Calculated properties

formula & space group & case & method & result & experiment \\
\hline
ScInN₂ & R3̄m & at 8 GPa & GGA-PBE & a 3.240 Å; c-axis lattice parameter 15.52 Å; density 6.631 g/cm3; avg. NN distance rNN 2.255 Å; shortest Sc–X distance (X in the first shell) 2.235 Å; d_max from Sc to its first coordination shell 2.235 Å & - \\
Si5C3Ge2 & R3m & at 2.5 GPa & GGA-PBEsol & a 3.026 Å; c-axis lattice parameter 50.13 Å; density 4.032 g/cm3; avg. NN distance rNN 2.071 Å & - \\
TaW3S2Se6 & Pm & - & PBE+D3(BJ) & a 5.688 Å; b 3.281 Å; c-axis lattice parameter 12.51 Å; density 9.033 g/cm3; avg. NN distance rNN 2.502 Å; ∠(a, c) of the conventional cell 90.01 deg & - \\
AlB₂N₃ & Cm & at 3 GPa & rev-vdW-DF2 & a 4.630 Å; b 7.922 Å; c-axis lattice parameter 3.154 Å; density 2.847 g/cm3; avg. NN distance rNN 1.517 Å; shortest Al–X distance (X in the first shell) 1.830 Å & - \\
BiMnVO₆ & P4₂nm & - & PBE+U & a 4.823 Å; c-axis lattice parameter 9.435 Å & - \\
Ti₂SiGe & P2/m & under uniaxial strain of -3.6% in the [100] direction & GGA-PBE & a 2.771 Å; b 3.837 Å; c-axis lattice parameter 5.771 Å; density 5.389 g/cm3; avg. NN distance rNN 2.630 Å; shortest Si–X distance (X in the first shell) 2.609 Å & - \\
Sb2Te3 & R-3m & +2% biaxial strain in the (0001) plane & PBE+D3(BJ) & a 4.357 Å; c-axis lattice parameter 29.23 Å; density 6.493 g/cm3; avg. NN distance rNN 3.054 Å; shortest Sb–X distance (X in the first shell) 3.025 Å; d_max from Sb to its first coordination shell 3.166 Å & unstrained Sb2Te3 (R-3m): density 6.5 g/cm³ (300 K); unstrained Sb2Te3 (tellurantimony, tellurobismuthite type, R-3m): a = 4.25, c = 30.4 Å \\
HfZrS₂Se₂ & Pm & under uniaxial strain of +0.8% in the [010] direction & PBE+D3(BJ) & a 5.895 Å; b 3.707 Å; c-axis lattice parameter 6.344 Å; density 5.891 g/cm3; avg. NN distance rNN 2.582 Å; shortest Zr–X distance (X in the first shell) 2.553 Å & - \\
ErCo₄In₆ & I4̄2m & - & GGA-PBE & a 6.698 Å; c-axis lattice parameter 9.631 Å & - \\
LaBN₂ & P1̄ & under biaxial strain of +1.5% in the (010) plane & GGA-PBEsol & a 6.650 Å; b 6.815 Å; c-axis lattice parameter 7.872 Å; density 5.852 g/cm3; avg. NN distance rNN 1.711 Å; shortest La–X distance (X in the first shell) 2.390 Å & LaBN2 (P-1): a = 6.613, b = 6.87, c = 7.798 Å (diffraction, on the paper's own axes) \\
Mg₅ZnO₆ & C2/m & - & GGA-PBEsol & a 13.00 Å; b 2.987 Å; c-axis lattice parameter 5.967 Å; density 4.165 g/cm3; avg. NN distance rNN 2.102 Å; ∠(a, c) of the conventional cell 103.3 deg & - \\
Sc₄O₃S₃ & P2/m & at 8 GPa & r²SCAN & a 6.107 Å; b 3.297 Å; c-axis lattice parameter 7.418 Å; density 3.672 g/cm3; avg. NN distance rNN 2.214 Å; shortest O–X distance (X in the first shell) 2.065 Å & - \\